PbC3 (P-4m2)
functional: PBE
remark: without LO-TO splitting
highest optical phonon frequency at Γ: 831 cm-1

Pd2GeSi2 (I4/mmm)
functional: MACE-MPA-0 (machine-learned potential)
remark: doubtful: it relaxed to a cell whose proportions differ from the given one's by over 8%; without LO-TO splitting
highest optical phonon frequency at Γ: 416 cm-1

ScIn3O6 (R3)
functional: MACE-MPA-0 (machine-learned potential)
remark: without LO-TO splitting
highest optical phonon frequency at Γ: 584 cm-1

Ba2ZrTiO6 (Fm-3m), (001) biaxial strain, ε = -2%
functional: PET-OMat-S (machine-learned potential)
remark: without LO-TO splitting
highest optical phonon frequency at Γ: 784 cm-1

Ru2PtNi (P-6m2)
functional: PET-OMat-S (machine-learned potential)
remark: without LO-TO splitting
highest optical phonon frequency at Γ: 254 cm-1

ScInGe (F-43m)
functional: PBE
remark: without LO-TO splitting
highest optical phonon frequency at Γ: 176 cm-1

WMoSe4, two-dimensional (2D) nanosheet, in-plane ε_xx = ε_yy = +4%
functional: GFN1-xTB (tight binding)
remark: without LO-TO splitting
highest optical phonon frequency at Γ: 291 cm-1

In2TeSe, two-dimensional (2D) nanosheet, in-plane ε_xx = ε_yy = +0.75%
functional: r2SCAN+SOC
remark: without LO-TO splitting
highest optical phonon frequency at Γ: 209 cm-1

NbVN2 (Pmm2), (001) biaxial strain, ε = +0.8%
functional: r2SCAN
remark: without LO-TO splitting
highest optical phonon frequency at Γ: 624 cm-1

rutile SnO2 (P42/mnm), -1.6% biaxial strain in the (001) plane
functional: rigid-ion Morse (force field)
remark: without LO-TO splitting
highest optical phonon frequency at Γ: 895 cm-1
experiment: unstrained SnO2 (rutile, P42/mnm): highest zone-centre phonon 776 cm⁻¹ (B2g Raman)

Mg2CdZn5O8 (R3m)
functional: SevenNet-0 (machine-learned potential)
remark: without LO-TO splitting
highest optical phonon frequency at Γ: 584 cm-1

Ruddlesden-Popper Sr2TiO4 (I4/mmm), at 15 GPa
functional: PBE
remark: without LO-TO splitting
highest optical phonon frequency at Γ: 625 cm-1
experiment: Sr2TiO4 (I4/mmm) at ambient pressure: highest zone-centre phonon 578 cm⁻¹ (powder, Raman)

SiSn (Pmma), (001) biaxial strain, ε = -0.75%
functional: PET-MAD-S 1.6 (machine-learned potential)
remark: without LO-TO splitting
highest optical phonon frequency at Γ: 437 cm-1

CaHgBi (F-43m)
functional: r2SCAN
remark: without LO-TO splitting
highest optical phonon frequency at Γ: 138 cm-1

InIO3 (P6_3)
functional: MACE-MPA-0 (machine-learned potential)
remark: without LO-TO splitting
highest optical phonon frequency at Γ: 399 cm-1

MnPtPdNi (Pmmm)
functional: PET-OMat-S (machine-learned potential)
remark: without LO-TO splitting
highest optical phonon frequency at Γ: 233 cm-1